Simulation summary

Fe$_{3}$Ir [No. 223] by r²SCAN => mass per unit volume 11.61 g/cm³, avg. NN distance r$_{NN}$ 2.412 angstrom, unit cell dimension a 4.686 angstrom, average distance from the Fe site to its 14 nearest neighbors 2.723 angstrom
Zr$_{2}$Mo$_{3}$Ir [No. 166] by AM05 => near-Fermi-level density of states (DOS, window half-width ≈ 0.2 eV) 0.756 states/eV per atom
V2Ni4Al3Ga3 [I4/mmm] by BEEF-vdW => near-Fermi-level density of states (DOS, window half-width ≈ 0.4 eV) 0.542 states/eV per atom
NaHCl$_{2}$ [No. 58] by PBEsol => formation energy from the elements -1.23 eV per atom
stannite Cu$_{2}$ZnSnSe$_{4}$ by PET-OMAD-S (machine-learned potential) => volume per atom 22.6 A^3/atom; vs measured: volume 22.93 Å³/atom (diffraction)
stannite Cu$_{2}$CdSnTe$_{4}$, +0.8% uniaxial strain along [001] by MACE-MPA-0 (machine-learned potential) => strain energy E$_{s}$ 0.162 meV/atom, tension-positive uniaxial stress 0.211 GPa
TaVN$_{2}$ [No. 25] by PBEsol => Debye temperature Θ$_{D}$ from the average sound velocity 736.9 K
Hf$_{2}$SnSSe$_{5}$ [No. 8], +1% uniaxial strain along [010] by PET-OMat-S+D3(BJ) (machine-learned potential) => softest optical mode frequency at q = 0 (negative if unstable) 41.63 cm-1
Ga3NPSb [P3m1], +1.5% shear strain between [0001] and [11-20] by PBEsol => softest optical mode frequency at q = 0 (negative if unstable) 44.30 cm-1
ScTiN [No. 156], on the lattice of ScZrN by HSE06 => near-Fermi-level density of states (DOS, window half-width ≈ 0.2 eV) 0.597 states/eV per atom, Fermi-surface average of v$_{F}$ 3.323 10⁵ m/s
Sc$_{2}$InYN$_{4}$ [No. 160] by PBEsol => ε$_{s}$ 50.2
ZnSiN2 [R-3m] by PET-MAD-S 1.6 (machine-learned potential) => volume per atom 8.5 A^3/atom
B$_{8}$P$_{5}$Sb$_{3}$ [No. 6] by PET-OMAD-S (machine-learned potential) => B$_{0}$ 137 GPa
Re3Ru5 [P-6m2] by PBEsol => volume per atom 13.8 A^3/atom
PbSiGe$_{2}$ [No. 12] by PET-OMAD-S (machine-learned potential) => G$_{VRH}$ 24.25 GPa, isotropic Young's modulus in the Voigt–Reuss–Hill (VRH) scheme 63.09 GPa, ν$_{H}$ 0.301, aggregate compressional wave velocity V$_{P}$ 3.740 km/s, aggregate shear-wave velocity V$_{S}$ 1.996 km/s, Debye temperature Θ$_{D}$ from the average sound velocity 224.2 K
Y$_{2}$CS [No. 160] by r²SCAN => theoretical minimum direct band gap 0.669 eV
RbAg$_{2}$F$_{3}$ [No. 71] by r²SCAN-L => harmonic average of the effective mass of holes over crystal directions 2.104 mₑ
MgLaNi2As2 [P-3m1] by SCAN (remark: doubtful: it includes the strain energy of another functional's geometry) => formation energy from the elements -0.86 eV per atom
AlInTeS5 [P1] by LDA (remark: doubtful) => harmonic average of the effective mass of holes over crystal directions 1.611 mₑ
MgSb$_{2}$ [No. 98] by PBEsol => theoretical bandgap energy 0.72 eV
RuNi2Si3 [P4/mmm] by HSE06 => theoretical bandgap energy 0.00 eV
Cs$_{2}$BaCaZnSe$_{4}$ [No. 8] by r²SCAN+D3(BJ)-ATM => theoretical minimum direct band gap 2.101 eV
chalcopyrite BeGeN$_{2}$ by HSE06 => theoretical bandgap energy 4.47 eV; vs measured: BeGeN2 (Pmc21): band gap 4.9 eV (powder, diffuse reflectance)
Cu6AsN [Fm-3m] by HSE06 => mass per unit volume 5.250 g/cm³, avg. NN distance r$_{NN}$ 1.962 angstrom, unit cell dimension a 8.410 angstrom, average distance from N to its 6 nearest neighbors 1.915 angstrom, average distance from As to its 6 nearest neighbors 2.290 angstrom